In3P2As (space group I-4m2), (100) surface, 8.5 Å film | r²SCAN | computed minimum direct band gap: 1.317 eV
tetragonal rutile stannic oxide, (1 0 0) slab, d_slab = 4.8 Å | SevenNet-l3i5 (machine-learned potential) | specific surface energy: 1.1 J/m2
double perovskite Cs2AgInF6 (space group Fm-3m), (110) surface, 6.4 Å film | HSE06@PBE | valence band maximum below the vacuum level: 7.8 eV
BiSb3SeTe5 (space group #8), (0 1 0) slab, d_slab = 8.5 Å | PBE+D3(BJ) (remark: doubtful: it includes the strain energy of another functional's geometry) | specific surface energy: 0.7 J/m2
K10Au2AsP3 (space group #156) | PET-OMAD-S (machine-learned potential) | atomic volume: 32 Å3/atom
BiSbTe3, 2D sheet, at an in-plane biaxial strain of +3% | r²SCAN (remark: doubtful) | electron affinity (EA): 4.7 eV
In3PAsSb (space group #44), (1 0 0) slab, d_slab = 4.4 Å | LAK | electron affinity (EA): 3.6 eV
ScGaF6 (space group #148) | LDA (remark: doubtful) | GaF3–ScF3 mixing energy (R-3c endmembers as reference): -5.169 meV/atom
ordered Sn0.25Ge0.75O2 (space group #3) | rigid-ion Morse (force field) | atomic volume: 10 Å3/atom
Sn3S2Se4 (space group #8) | r2SCAN+rVV10 (remark: doubtful: it includes the strain energy of another functional's geometry) | formation energy from the elements: -0.5 eV/atom
wurtzite zinc(II) oxide (space group #186), (10-10) slab, d_slab = 8.5 Å | LDA | valence band maximum below the vacuum level: 6.2 eV [experiment: ionisation energy 7.82 eV ((10-10) face)]
LiInTe2 (lithium indium ditelluride) (space group #156), (11-20) slab, d_slab = 9.2 Å | PBE | specific surface energy: 0.2 J/m2